Simulation summary

r2SCAN gives CaCu<sub>2</sub>GeSe<sub>4</sub> in #82 a computed energy band gap of 0.59 eV.
r2SCAN gives Cu<sub>4</sub>InAl in #12 (remark: without LO-TO splitting) an ω<sub>max</sub>(Γ) of 293 cm⁻¹.
PBEsol+DMFT predicts that double perovskite LiLa<sub>2</sub>RuO<sub>6</sub> (+1% uniaxial deformation along [100]) has a computed energy band gap of 1.05 eV.
PBEsol+DMFT gives Hf<sub>3</sub>NbRh<sub>12</sub> in #229 a largest screened d-shell local moment in the paramagnetic phase of 0.065 Bohr magnetons, a largest instantaneous d-shell magnetic moment of 1.706 Bohr magnetons and a mass enhancement m*/m of 1.124.
HSE06 predicts that WOs<sub>2</sub>Ni in #123 (remark: doubtful: it includes the strain energy of another functional's geometry) has an E<sub>form</sub> of 0.05 eV atom⁻¹.
r2SCAN predicts that Ga4NPAs2 in P3m1 (at 2 GPa) has an atomic volume of 18.8 Å^3/atom.
r2SCAN gives Sb<sub>2</sub>InSn in #123 (-3% (001) biaxial strain) (remark: doubtful: the k-mesh, or the interpolation on it, may be too coarse) a DOS within ~0.2 eV of E<sub>F</sub> of 0.441 states/eV per atom and a Fermi-surface average of v<sub>F</sub> of 9.878 10⁵ m/s.
HSE03+SOC gives Y<sub>2</sub>Ag<sub>2</sub>MgGa<sub>2</sub> in #2 (P-1 configuration) (remark: doubtful: it includes the strain energy of another functional's geometry) a configurational energy (C2/m ordering taken as zero) of 33.30 meV per atom.
PBEsol gives TlRbK<sub>2</sub>Cl<sub>4</sub> in #10 (remark: without LO-TO splitting) an ω<sub>max</sub>(Γ) of 148 cm⁻¹.
LDA gives monoclinic Ba<sub>2</sub>BiTaO<sub>6</sub> (-1.5% uniaxial deformation along [010]) a computed energy band gap of 2.29 eV. Experiment gives Ba2BiTaO6 (R-3) a band gap of 3.2 eV (film, 40 nm, optical absorption).
WC predicts that La<sub>4</sub>AgZn<sub>2</sub>Al in #5 has a DOS within ~0.4 eV of E<sub>F</sub> of 0.899 states/eV per atom.
HSE03 gives LuCo2As2 in I4/mmm a computed energy band gap of 0.00 eV.
vdW-DF-C09 gives Ba<sub>2</sub>IrPtIn<sub>4</sub> in #38 (+1% uniaxial deformation along [010]) (remark: doubtful) a DOS within ~0.2 eV of E<sub>F</sub> of 0.419 states/eV per atom.
rev-vdW-DF2 predicts that Hf<sub>2</sub>Sn<sub>2</sub>S<sub>5</sub>Se<sub>3</sub> in #156 has a CBM effective mass of 0.50 m_e.
PBEsol gives LiTiIrSn in #216 a harmonic mean of the directional hole effective masses of 0.810 m_e, a G<sub>VRH</sub> of 73.67 GPa, a Young's modulus (Voigt–Reuss–Hill average) of 191.3 GPa, a C11 of 218.9 GPa and a C12 of 127.7 GPa.
HSE06 predicts that CoFe7 in Fm-3m has a DOS within ~0.2 eV of E<sub>F</sub> of 0.624 states/eV per atom, a spin polarization ratio near the Fermi energy of -64.54 % and a maximum site-projected spin moment of 3.132 Bohr magnetons.